Compound & Symmetry & System & Functional & Remark & Result & measured \\
\hline
monoclinic SnCdAg2S4 & Pm, monoclinic & H interstitial & the study of a defect (r2SCAN+rVV10, against HSE06's band edges) & - & energy of formation of the defect with the Fermi energy at the gap centre, in the growth limit that favours it 0.31 eV & - \\
rhombohedral ScBiO3 & R3c, rhombohedral & - & HSE & - & calculated minimum direct band gap 4.36 eV & - \\
hexagonal AlZr6Te2 & P-62m, hexagonal & - & r²SCAN & - & surface energy of the most stable facet and termination 0.51 J/m^2; WF of the most easily formed facet in its most stable termination 4.87 eV & - \\
orthorhombic CdCaBaSe3 & Cmcm, orthorhombic & - & HSE & - & net magnetization 0.00 Bohr magnetons per atom & - \\
hexagonal Sm3WO9B & P6_3, hexagonal & - & HSE & 4f levels left out & calculated minimum direct band gap 4.94 eV; calculated band gap including spin-orbit coupling 4.84 eV & - \\
C14 YMg2 & P63/mmc & - & r²SCAN & - & E_form -0.11 eV atom⁻¹ & formation enthalpy -36.01 kJ/mol, or -0.1244 eV/atom (calorimetry) \\
monoclinic WBaN3 & P2_1/c, monoclinic & - & r²SCAN & - & bulk elastic modulus 66 GPa & - \\
triclinic V2CuAg2BaO8 & P-1, triclinic & - & r²SCAN & - & volume 13.7 Å³/atom & - \\
rhombohedral TiGaBiSrO6 & R3, rhombohedral & - & r2SCAN+U & - & calculated electronic band gap 3.71 eV & - \\
orthorhombic NiMnSi & Pnma, orthorhombic & (210) face & r²SCAN & - & adsorption energy E_ads of C at the r2SCAN level 3.15 eV & - \\
monoclinic IrSn3Hf12O32 & C2, monoclinic & - & r²SCAN & the magnetic order is undecided & net magnetization 0.02 Bohr magnetons per atom & - \\
tetragonal MgAg2SiTe4 & I-42m, tetragonal & (001) face & r2SCAN+rVV10 & - & electron affinity χ from a semilocal functional 3.89 eV; ionization potential (semilocal DFT) 4.88 eV & - \\
CoNiPt2 & P4/mmm & neutral Ni vacancy, Ni-rich & r²SCAN & - & defect formation energy 1.07 eV & - \\
hexagonal Fe3Sc2Si & P6_3/mmc, hexagonal & (10-13) face & r²SCAN & - & specific surface energy 2.07 J/m^2 & - \\
monoclinic Zn8Ca7SrO16 & Cm, monoclinic & - & r2SCANh & - & E_form -2.39 eV atom⁻¹ & - \\
triclinic VTa8Zn7O28 & P1, triclinic & - & PBE0 & - & E_form -2.51 eV atom⁻¹ & - \\
cubic Os & Fm-3m, cubic & (331) face & r²SCAN & - & specific surface energy 3.41 J/m^2 & - \\
orthorhombic VHfP & Pnma, orthorhombic & - & r²SCAN & - & E_form -1.17 eV atom⁻¹ & - \\
tetragonal Cd4Te3S & P-4m2, tetragonal & - & r2SCAN+rVV10 & - & {001} Wulff area fraction 2.3 % & - \\
rhombohedral AlZnPS & R3m, rhombohedral & - & r²SCAN & - & lowest E_f (antisite pair) 0.54 eV & - \\
monoclinic In2Ni2La & C2/m, monoclinic & (010) face, NM calculation & r2SCAN+rVV10 & - & work function 3.98 eV & - \\
cubic Pb31CaSe32 & Pm-3m, cubic & - & r2SCAN+rVV10 & - & net magnetization 0.00 Bohr magnetons per atom & - \\
hexagonal AlTm2C & P6_3/mmc, hexagonal & - & r²SCAN & - & bulk elastic modulus 78 GPa & - \\
tetragonal GaCd2CuSe4 & I-4, tetragonal & - & r2SCAN+rVV10 & - & net magnetization 0.00 Bohr magnetons per atom & - \\